With r²SCAN, we obtain for Sr2NI in R-3m, rhombohedral a volume of 27.0 Å³ per atom. Experiment gives Sr2NI (R-3m) a volume of 26.83 Å³/atom (diffraction).
Calculations on Pd3AuS4 in P42/m, tetragonal with r²SCAN yield a shear modulus of 28 GPa and a Young's modulus of 79 GPa.
Calculations on beta-Fe2O(PO4) in I41/amd with r²SCAN+U yield a largest altermagnetic splitting of 0.56 eV, a mean altermagnetic splitting of 0.206 eV and a lead of the best altermagnetic order over the best other of 25.6 meV per magnetic atom.
Calculations on Ta2Cr3Al15 in Fmmm, orthorhombic with PBE yield a density of 5.06 g/cm³, an energy above competing phases of 26 meV/atom, a cohesive energy of 4.20 eV/atom and a states at Fermi level of 0.14 per eV per atom.
Calculations on K7CuF9 in R3m with r²SCAN yield a net moment of 0.00 μB per atom.
Calculations on Ta2V2CrOs3 in Pm, monoclinic with r²SCAN yield a largest atomic moment of 1.55 μB, a magnetisation of 0.12 T, a size of the spin polarisation at Fermi level of 27 % and a lead of parallel spins over the best other order of 3 meV per magnetic atom.
Calculations on LiFeO2 in P4/mbm, tetragonal with r²SCAN+U yield a volume of 11.2 Å³ per atom.
Calculations on eta carbide (Fe2C) with PBE yield a shear modulus of 102 GPa and a Young's modulus of 266 GPa.